* KZnBi (space group P4/nmm): PBEsol modulus of rigidity (Hill average) 10.99 GPa, E_Hill 28.27 GPa, elastic constant C11 42.54 GPa, elastic constant C12 16.92 GPa, elastic constant C13 13.60 GPa, elastic constant C33 29.40 GPa
* CrB-type BMn: LDA (remark: doubtful: the pseudopotential, basis or grid may have caused an error) magnetic moment per atom 0.9 μ_B/atom; vs measured: saturation moment per atom = 0.77 μB (10 K, vibrating-sample magnetometry)
* KTlCdZrS4 (space group I222): TPSSh computed direct band gap 3.253 eV
* PtTe (space group P63/mmc, No. 194), constrained to the MgTe lattice: HSE06 computed VBM–CBM gap 0.0 eV; vs measured: unstrained PtTe (orthorhombic): band gap = 0 eV (a metal, no gap)
* BaP10Sn7 (space group P1, No. 1): PBEsol (remark: doubtful) direction-averaged hole mass m_h (harmonic mean) 0.617 mₑ
* BeCuSe2 (space group I-42d, No. 122), uniaxial ε_[110] = +1%, ε_⊥ = 0: HSE06 computed VBM–CBM gap 0.0 eV
* CaFeO6Te (space group P312, No. 149), all spins aligned parallel: LDA+U maximum site-projected spin moment 3.251 μ_B
* B2In2N3P (space group Imm2, No. 44): PBEsol ΔE_f 0.0 eV per atom
* Ba2PbGe2O7 (space group I4/mmm), at 10 GPa: PBEsol computed VBM–CBM gap 1.7 eV
* TiV4 (space group Fmmm, No. 69): MACE-MPA-0 (machine-learned potential) (remark: without LO-TO splitting) top zone-centre optical mode 255 1/cm
* GaLaO4Sr (space group I4mm, No. 107), constrained to the SrLaAlO4 lattice: GW (G0W0 from r2SCAN) computed VBM–CBM gap 5.0 eV
* N3OZr4 (space group Cmmm, No. 65): LDA (remark: doubtful: it includes the strain energy of another functional's geometry) ΔE_f -2.6 eV per atom
* Ga3Al2N4Sb (space group Cm), +2% biaxial strain in the (001) plane: SG4 DOS near E_F (about ±0.2 eV) 0.184 states/eV per atom
* TiVPtS6 (space group Cm), -2% biaxial strain in the (010) plane: r2SCAN+D3(BJ) computed VBM–CBM gap 0.0 eV
* Ge3Hg3Se5Te (space group C2/m, No. 12): MACE-MPA-0 (machine-learned potential) ΔE_f -0.1 eV per atom
* Pt4S10Sn (space group C2/m, No. 12), under 3 GPa pressure: HSE06+D3(BJ) computed VBM–CBM gap 1.0 eV
* AlCu7 (space group Fm-3m, No. 225): SG4 ΔE_f -0.1 eV per atom
* trirutile O6Ta2V, (001) plane strained biaxially by +3%: HSE06 (remark: not the ground state) magnetic moment per atom 0.3 μ_B/atom
* As2In2SSeZn2 (space group Pm, No. 6): TASK computed direct band gap 1.368 eV
* Fe2MnNi5 (space group I4/mmm, No. 139), (001) plane strained biaxially by -2%: MACE-MPA-0 (machine-learned potential) V/N 11 Å3/atom
* MoSe2Te10Ti4W (space group Cm, No. 8), ε_[010] = -1%, uniaxial: HSE06 DOS near E_F (about ±0.4 eV) 0.492 states/eV per atom
* K2CdTiO4 (space group I-4): PBEsol static ε_r 10
* H2O2U (space group R-3m, No. 166): SevenNet-l3i5+D3(BJ) (machine-learned potential) B_0 35 GPa
* Ta4Pd3Au (space group Pm), +1% biaxial strain in the (100) plane: r²SCAN distance from Au to its farthest first-shell neighbor 2.815 angstrom